DFT results

CuBS2 (space group I-42d) (-0.5% uniaxial strain along [110]) was studied in vdW-DF, where its ΔE vs. the undeformed cell equals 0.167 meV per atom and its uniaxial stress σ (positive in tension) equals -0.714 GPa.
Within MACE-MPA-0 (machine-learned potential), CdMg4O5 (space group I-4m2) (remark: without LO-TO splitting) is found to have a highest phonon wavenumber at q = 0 (without LO–TO splitting) of 578 1/cm.
Cd5STe4 (space group R3m) (+1.6% uniaxial strain along [1-100]) was studied in HSE06, where its mean transverse normal strain equals -0.516 %.
HfZr2Se3Te3 (space group P3m1) (at 1.5 GPa) was studied in r2SCAN+D3(BJ) (remark: without LO-TO splitting), where its highest phonon wavenumber at q = 0 (without LO–TO splitting) equals 252 1/cm.
Within AM05, orthorhombic NiCu2Y6Mg3 (space group Cmmm, orthorhombic) is found to have a density of states N(E) averaged over approximately EF ± 0.4 eV of 0.869 states/eV per atom.
tetragonal Cd4YSr (space group I-4m2, tetragonal) (lattice parameters set to SrYGa4 values) was studied in SevenNet-0 (machine-learned potential) (remark: without LO-TO splitting), where its highest phonon wavenumber at q = 0 (without LO–TO splitting) equals 255 1/cm.
Within AM05, AgNiSb2 (space group P-3m1) is found to have a volume per atom of 19.9 Å³/atom.
Within PET-OMAD-S (machine-learned potential), trigonal SrSi2 (space group P-3m1, trigonal) is found to have a single-crystal elastic constant C44 of 46.60 GPa, a highest phonon frequency at q = 0 for the cell used in the calculation of 425.8 1/cm, a νH of 0.262, a polycrystalline longitudinal sound velocity of 5.231 km s⁻¹, a vt (polycrystal) of 2.972 km s⁻¹ and a θD^el of 348.0 K. Measurements on SrSi2 (P4332) find a Debye temperature of 380 K (polycrystal, from elastic constants, quoted from Hashimoto et al.).